{"formula": "N6 Pa4 S1", "sg": "R-3m", "xc": "r2SCAN", "atomic volume [Å^3/atom]": 15.3}
{"formula": "Zn(NH3)CN2", "sg": "Fdd2", "xc": "r2SCAN+rVV10", "atomic volume [Å^3/atom]": 10.5}
{"formula": "Ac1 F7 Pb2", "sg": "I4/mmm", "xc": "r2SCAN+rVV10", "atomic volume [Å^3/atom]": 15.5}
{"formula": "Cu2 Na1 S2", "sg": "P42/m", "xc": "r2SCAN+rVV10", "atomic volume [Å^3/atom]": 19.8}
{"formula": "Nb1 P1 Se1", "sg": "Immm", "experiment": "volume 17.15 Å³/atom (diffraction)", "xc": "r2SCAN+rVV10", "atomic volume [Å^3/atom]": 17.4}
{"formula": "Hg6 K2 S7", "sg": "P-421m", "xc": "r2SCAN", "atomic volume [Å^3/atom]": 26.6}
{"formula": "Mg1 Na1 Sb1", "sg": "Pnma", "experiment": "Mg1 Na1 Sb1 (P4/nmm): volume 27.57 Å³/atom (diffraction)", "xc": "HSE06+D3", "atomic volume [Å^3/atom]": 24.4}
{"formula": "HgInPb", "sg": "P3m1", "xc": "r2SCAN", "atomic volume [Å^3/atom]": 28.0}
{"formula": "Br3 H4 In2 N1", "sg": "P-42m", "xc": "r2SCAN", "atomic volume [Å^3/atom]": 19.1}
{"formula": "Pb2 Se4 Si1", "sg": "P2/c", "experiment": "Pb2 Se4 Si1 (P21/c): volume 27.97 Å³/atom (diffraction)", "xc": "r2SCAN", "atomic volume [Å^3/atom]": 32.5}
{"formula": "Al1 I6 Sb1", "sg": "C2/m", "experiment": "volume 43.04 Å³/atom (diffraction)", "xc": "r2SCAN+D4", "atomic volume [Å^3/atom]": 43.8}
{"formula": "Ca2 I1 Ir1", "sg": "R-3m", "xc": "r2SCAN+rVV10", "atomic volume [Å^3/atom]": 28.1}
{"formula": "Ga1 La1 Se2", "sg": "R-3m", "xc": "r2SCAN", "atomic volume [Å^3/atom]": 29.7}
{"formula": "Sb4 Se1 Te2", "sg": "R-3m", "xc": "LDA", "atomic volume [Å^3/atom]": 29.1}
{"formula": "LiCaGe2", "sg": "Pnma", "experiment": "volume 21.35 Å³/atom (diffraction)", "xc": "r2SCAN+rVV10", "atomic volume [Å^3/atom]": 20.7}
{"formula": "Li1 Pb1 Sb1", "sg": "P42/mmc", "xc": "r2SCAN", "atomic volume [Å^3/atom]": 25.7}
{"formula": "C1 Hf2 Zn1", "sg": "P63/mmc", "xc": "PBE", "atomic volume [Å^3/atom]": 16.5}
{"formula": "lithium thioindate", "sg": "Pna21", "experiment": "volume 22.43 Å³/atom (diffraction)", "xc": "r2SCAN", "atomic volume [Å^3/atom]": 22.9}
{"formula": "C4 In2 O6", "sg": "C2/m", "xc": "r2SCAN+rVV10", "atomic volume [Å^3/atom]": 12.1}
{"formula": "P2 S6 Sn1", "sg": "R3", "xc": "r2SCAN+rVV10", "atomic volume [Å^3/atom]": 22.6}
{"formula": "Br3 Ge1 Li1", "sg": "P63", "xc": "r2SCAN+rVV10", "atomic volume [Å^3/atom]": 26.9}
{"formula": "Ba1 Bi1 Pd1", "sg": "P63/mmc", "xc": "r2SCAN", "atomic volume [Å^3/atom]": 31.8}
{"formula": "Sr1 Zn3", "sg": "P63/mmc", "xc": "PBE", "atomic volume [Å^3/atom]": 23.4}
{"formula": "Lu1 Ni5", "sg": "P6/mmm", "experiment": "volume 13.39 Å³/atom (diffraction)", "xc": "r2SCAN", "atomic volume [Å^3/atom]": 12.9}
{"formula": "Al1 Li1 Sc2", "sg": "Fm-3m", "xc": "r2SCAN", "atomic volume [Å^3/atom]": 20.0}
{"formula": "Bi6 O4 S5", "sg": "I4/mmm", "xc": "r2SCAN+rVV10", "atomic volume [Å^3/atom]": 20.3}
{"formula": "ordered Ga0.5Al0.5H3", "sg": "R-3", "xc": "r2SCAN", "atomic volume [Å^3/atom]": 8.5}
{"formula": "Al1 Ga1 O3", "sg": "R3m", "xc": "HSE06", "atomic volume [Å^3/atom]": 9.5}
{"formula": "rhombohedral YOF", "sg": "R-3m", "experiment": "volume 13.10 Å³/atom (diffraction)", "xc": "r2SCAN", "atomic volume [Å^3/atom]": 13.1}
{"formula": "Nb12SnGe3", "sg": "Fm-3", "xc": "r2SCAN", "atomic volume [Å^3/atom]": 17.5}
{"formula": "Al1 Ga1 Ni1", "sg": "F-43m", "xc": "r2SCAN", "atomic volume [Å^3/atom]": 14.8}
{"formula": "Cs1 H1 Li1 N3 O1", "sg": "Pnma", "xc": "r2SCAN", "atomic volume [Å^3/atom]": 16.1}